Formula; Space group; Case; Functional; Remark; Result; measured
corundum-type gallium oxide; -; (0001) surface plane, 6.8 Å film; PBE0@PBE; -; ionisation energy 8.80 eV; -
pyrite-type platinum diphosphide; No. 205; (001) surface plane, 11.4 Å film; GGA-PBEsol; -; ionisation energy 5.42 eV; -
chromium niobate (CrNbO4); No. 109; (110) surface plane, 9.4 Å film; GGA-PBE; -; EA 5.21 eV; -
scheelite-type NaO4I; I41/a; (001) surface, 5.9 Å film; PET-MAD-S 1.6 (machine-learned potential); -; E_surf 0.25 J m⁻²; -
MoSi2-type Au2Al; -; -; DFT-LDA; -; "unit cell dimension a 3.306 Å; unit-cell parameter c 8.743 Å; volumetric mass density 14.63 g/cm^3; average distance from each atom to its closest neighbor 2.708 Å; shortest interatomic contact 2.708 Å"; -
WMoTeSe3; No. 8; neutral O interstitial (O_i), 24-atom cell; PBE0@PBE; -; "calculated largest spacing between adjacent energy levels near the Fermi level 1.543 eV; calculated energy gap between occupied and unoccupied states 1.543 eV"; -
alpha-LiSiNO; -; substitutional Mn impurity at the Li site (MnLi), 1 in 8; GGA-PBE; -; "total spin magnetic moment of the cell 4 Bohr magnetons; largest single-site spin moment (m_max) 3.354 Bohr magnetons"; -
GeCSi10; No. 8; -; GGA-PBEsol; -; "mean interatomic distance between germanium and its 4 nearest neighbouring atoms 2.284 Å; mean interatomic distance between carbon and its 4 nearest neighbouring atoms 2.075 Å"; -
Sn2PbGe5Te2Se6; No. 8; -; rVV10; -; atomic volume 28.2 Å^3/atom; -
PdSeS; No. 29; -; DFT-LDA; -; calculated Eg 0.00 eV; PdSeS (PdS2 type): band gap = 0.65 eV
MnCo3; No. 221; (111) surface plane, 3.9 Å film; optB86b-vdW; doubtful: it includes the strain energy of another functional's geometry; E_surf 2.82 J m⁻²; -
MgCdZn2S4; P3m1; (11-20) surface, 9.8 Å film; HSE; -; ionisation energy 6.85 eV; -
ZnCdSe2; R3m; neutral Zn vacancy, 28-atom cell; vdW-DF-C09; -; "calculated largest spacing between adjacent energy levels near the Fermi level 1.065 eV; calculated energy gap between occupied and unoccupied states 0.000 eV"; undoped ZnCdSe2 (alloy, F-43m): band gap = 2.1 eV (experimental value quoted from Adachi's 2009 compilation)
MgZnSe2; No. 166; (10-10) surface plane, 6.6 Å film; PBEsol+D3(BJ); -; EA 4.75 eV; -
AlTaO4; P2/c; (001) surface, 7.3 Å film; HSE06@PBE; -; calculated minimum direct band gap 4.857 eV; -
Li2CoTiO4; No. 12; (010) surface plane, 5.9 Å film; HSE; -; EA 2.61 eV; -